DFT results

formula & symmetry & case & method & remark & result & experimental value \\
\hline
H$_{2}$O$_{3}$V & C2/c & - & r2SCAN+D3(BJ) & - & unit-cell edge length a 10.45 angstrom; cell length b 3.862 angstrom; c 5.990 angstrom; β angle of the conventional unit cell 124.0 degrees & - \\
RbMgBi & P4/nmm & (100) surface, 9.9 Å film & revTPSS & - & ionisation energy 3.20 eV & - \\
Sb$_{2}$TiV$_{5}$ & P$\bar{4}$m2 & neutral vanadium antisite on the titanium site, supercell of 32 atoms & r2SCAN+SOC & - & density of states N(E) averaged over approximately E$_{F}$ ± 0.4 eV 0.941 states/eV per atom & - \\
Ni2CuAl5 & R3m & - & PBEsol & - & density of states N(E) averaged over approximately E$_{F}$ ± 0.4 eV 0.456 states/eV per atom & - \\
MoP$_{2}$ (molybdenum diphosphide) & Cmc2$_{1}$ & (100)-oriented surface, film 6.2 angstroms in thickness & PBEsol & - & density of states N(E) averaged over approximately E$_{F}$ ± 0.2 eV 0.768 states/eV per atom & - \\
AlCo$_{2}$W & P4/mmm & - & EAM (force field) & - & VRH shear modulus G 47.23 GPa; Young's modulus (Voigt–Reuss–Hill average) 126.6 GPa; single-crystal elastic constant C11 185.6 GPa; single-crystal elastic constant C12 104.8 GPa; single-crystal elastic constant C13 120.8 GPa; single-crystal elastic constant C33 136.8 GPa & - \\
CoPTe & Pmn2$_{1}$ & neutral cobalt antisite on the phosphorus site (CoP), supercell of 24 atoms & PBEsol & - & density of states N(E) averaged over approximately E$_{F}$ ± 0.4 eV 0.430 states/eV per atom & - \\
ordered Sn$_{0.8}$Ge$_{0.2}$S$_{0.8}$Se$_{1.2}$ & P3m1 & neutral sulfur-site vacancy (VS) (site 1 of 4), 45-atom host supercell, chemical potentials taken from the elemental phases & rVV10 & doubtful: the cell, or its vacuum, may be too small for this result & formation energy -0.55 eV & - \\
AgAlTe2 & I-42d & Hf substituting for Ag, 1 in 10 & PBEsol & doubtful: the moment doesn't fit the electron count, so bands are partly filled on this k-mesh & computed maximum gap around the Fermi energy 1.003 eV; computed gap between the highest occupied and lowest unoccupied levels 0.000 eV & undoped AgAlTe2 (I-42d): band gap 2.27 eV (300 K, room-temperature measurement quoted from Tell et al.) \\
AgAl$_{3}$(110) slab & P4/nmm & film 8.1 angstroms in thickness & EAM (force field) & - & γ$_{surf}$ 0.97 J m-2 & - \\
Mg$_{5}$Rh$_{6}$Te & Cmmm & - & PET-OMat-S (machine-learned potential) & - & B$_{0}$ 122 GPa & - \\
H$_{2}$S$_{3}$SeV$_{2}$ & Pm & - & LDA & doubtful: it includes the strain energy of another functional's geometry & E$_{form}$ -0.81 eV atom⁻¹ & - \\
β-Ti3Au & Pm-3n & Mo substituting for Au, 25% Mo & v2-sregTM & - & density of states N(E) averaged over approximately E$_{F}$ ± 0.4 eV 1.284 states/eV per atom & - \\
AlLa$_{2}$Pt$_{4}$Si$_{3}$ & C222 & neutral aluminum self-interstitial ($\mathrm{Al_{i}}$), 30-atom host supercell, chemical potentials taken from the elemental phases & SevenNet-l3i5 (machine-learned potential) & - & formation energy 1.70 eV & - \\
Co3CuAl2 & P4mm & - & HSE06 & doubtful: the run may have ended in a false, metastable or unconverged electronic or spin state & density of states N(E) averaged over approximately E$_{F}$ ± 0.4 eV 0.278 states/eV per atom; spin polarization around the Fermi energy -29.43 % & - \\
Al$_{4}$Co$_{3}$Mn(110) slab & P4/mmm & film 4.0 angstroms in thickness & WC & doubtful: it includes the strain energy of another functional's geometry & γ$_{surf}$ 2.48 J m-2 & - \\
La$_{4}$Pd$_{2}$Sn$_{5}$ & C2/m & - & PET-OMAD-S (machine-learned potential) & - & B$_{0}$ 66 GPa & - \\
NbNiSi$_{2}$(100) slab & P4/nmm & film 7.1 angstroms in thickness & HISS & - & density of states N(E) averaged over approximately E$_{F}$ ± 0.2 eV 0.236 states/eV per atom; spin polarization around the Fermi energy -43.74 %; largest local magnetic moment (spin contribution) 0.700 μ_B & - \\
SrCaSn & F-43m & - & PET-OMAD-S (machine-learned potential) & without LO-TO splitting & highest phonon wavenumber at q = 0 (without LO–TO splitting) 145 1/cm & - \\
AlCrLa$_{3}$S$_{7}$ & P6$_{3}$ & neutral lanthanum self-interstitial ($\mathrm{La_{i}}$), 24-atom host supercell, chemical potentials taken from the elemental phases & SCAN+rVV10 & doubtful: it includes the strain energy of another functional's geometry & formation energy 1.55 eV & - \\
Ga$_{2}$TiZr$_{2}$ & C2/m & tantalum-on-titanium substitution (TaTi), 1-in-7 replacement & HSE06 & - & substitutional energy 0.46 eV & - \\
Al$_{7}$As$_{4}$Sb$_{3}$ & Imm2 & neutral aluminum-site vacancy (VAl) (site 1 of 4), supercell of 28 atoms & PBEsol & - & computed maximum gap around the Fermi energy 0.369 eV; computed gap between the highest occupied and lowest unoccupied levels 0.000 eV & Al7As4Sb3 (alloy, F-43m): band gap 1.64 eV (film, photocurrent spectrum) \\
Hf$_{3}$NTi & Pm$\bar{3}$m & - & r2SCAN & - & B$_{0}$ 156 GPa & - \\
AuCu3 & I4/mmm & - & PBEsol & - & density of states N(E) averaged over approximately E$_{F}$ ± 0.4 eV 0.297 states/eV per atom & - \\
HfSSe$_{9}$Sn$_{4}$ & Cm & ultrathin sheet, 1-layer slab & r2SCAN+D3(BJ) & - & E$_{form}$ -0.57 eV atom⁻¹ & - \\
ordered InP$_{0.5}$As$_{0.5}$ & Pmm2 & neutral phosphorus-site vacancy (VP) (site 2 of 3), 32-atom host supercell, chemical potentials taken from the elemental phases & r2SCAN & doubtful & formation energy 2.60 eV & - \\
KCuTe & - & (11-20) film, about 11 Å thick (on the ordered crystal's own axes), with Rb for the outermost K & HSE06 & - & conduction band minimum below the vacuum level 2.01 eV & - \\
α″-Fe$_{8}$N(101) slab & - & film 4.1 angstroms in thickness & PBEsol & - & mean nearest-neighbour (NN) spacing 1.978 angstrom; z$_{max}$ − z$_{min}$ of the slab's atomic positions 2.613 angstrom; shortest interatomic distance 1.850 angstrom & - \\
Cu$_{2}$NbZn$_{3}$ & P4/mmm & - & PBEsol & - & single-crystal elastic constant C33 163.2 GPa; single-crystal elastic constant C44 111.7 GPa; Poisson's ratio (Voigt–Reuss–Hill average) 0.330; longitudinal wave speed c$_{L}$ in a polycrystal 5.069 km s⁻¹; polycrystalline shear wave velocity 2.553 km s⁻¹; Debye temperature Θ$_{D}$ from the average sound velocity 359.2 K & - \\
Ba2MgGe2O7 & P-421m & - & r2SCAN & - & cell volume per atom 16.3 Å3/atom & - \\
ordered Hg$_{0.125}$Zn$_{0.875}$S$_{0.875}$Te$_{0.125}$ & Pm & neutral zinc-site vacancy (VZn) (site 1 of 7), supercell of 32 atoms & HSE06 & doubtful: the moment doesn't fit the electron count, so bands are partly filled on this k-mesh & computed maximum gap around the Fermi energy 1.847 eV; computed gap between the highest occupied and lowest unoccupied levels 0.000 eV; net μ$_{spin}$ per cell 0.999 μ_B; largest local magnetic moment (spin contribution) 0.215 μ_B & - \\
Sc2Ge2Te5 & Cm & (010) surface, 11.7 Å film & r2SCAN & - & ionisation energy 5.12 eV & - \\